Computed values

Compound  Space group  Theory  Result  observed
Ce4AmN5  I4/mmm  r²SCAN  plasma frequency 2.39 eV; rms Fermi velocity 2.11 ×10⁵ m/s; resistivity times mean free path 24.5 ×10⁻¹⁶ Ω m²; lowest plasma frequency 1.66 eV; highest plasma frequency 2.68 eV; resistivity times mean free path along best axis 21.5 ×10⁻¹⁶ Ω m²  -
ruthenia  Pbcn  r²SCAN  volume 10 Å³/atom  RuO2 (P42/mnm): volume 10.46 Å³/atom (diffraction)
Cs2BaZnBi2  Pmc2_1  r²SCAN+rVV10  volume 41 Å³/atom  -
InSbTe2  P2_1/m  r²SCAN+rVV10  reflectance (450 nm) 65 %; reflectance (550 nm) 65 %; reflectance (633 nm) 69 %; reflectance (650 nm) 70 %  -
LuCr4Am3O12  Pm  HSE06  sizes of the largest moments within atomic spheres (Am) 5.41 μB; sizes of the largest moments within atomic spheres (Cr) 2.42 μB  -
Y3IrAu2In3  P-62m  r²SCAN  mean Bader basin volume (Y) 15.8 Å³; mean Bader basin volume (Ir) 25.9 Å³; mean Bader basin volume (Au) 30.4 Å³; mean Bader basin volume (In) 22.2 Å³  -
C13H14Cl2CoN2  Imm2  r²SCAN+rVV10 shifted to the HSE06 gap  refractive index at long wavelengths 1.79; electronic permittivity 3.21; refractive index at 589 nm 1.83; birefringence at long wavelengths 0.125; birefringence at 589 nm 0.152; Abbe number 25  -
ordered Rb0.5Li0.5LaS2  Cmcm  r²SCAN+rVV10  electron effective mass 0.78 m_e  -
Rb2CuBr2Cl2  Cmce  HSE06  sizes of the largest moments within atomic spheres (Cu) 0.62 μB  -
VMnGa2  P4/mmm  r²SCAN  permittivity at 633 nm (ε1) 4.0; permittivity at 633 nm (ε2) 16  -
Ta2RhPd6  C2/m  r²SCAN  mean interband ε2 from 800 to 2500 nm 43  -
Cu3P4S3Br3  Pnma  r²SCAN  distance to the next valence band 0.06 eV  -
Ti5VC6  C2/m  r²SCAN  bulk modulus 273 GPa  -
NiAuSe4  P2/m  r²SCAN  states at Fermi level with spin-orbit coupling 0.24 per eV per atom  -
Mg3Ag2Al7  R-3m  r²SCAN  mean Bader charge (Mg) 1.56 e; mean Bader charge (Ag) -1.57 e; mean Bader charge (Al) -0.22 e  -
sinnerite (Cu6As4S9)  -  r²SCAN shifted to the HSE06 gap  calculated onset above band gap 0.29 eV; onset of direct absorption at 10 per μm 1.75 eV; direct absorption at 589 nm 27 per μm; efficiency of an ideal solar cell 0.5 μm thick by direct absorption 27.3 %  -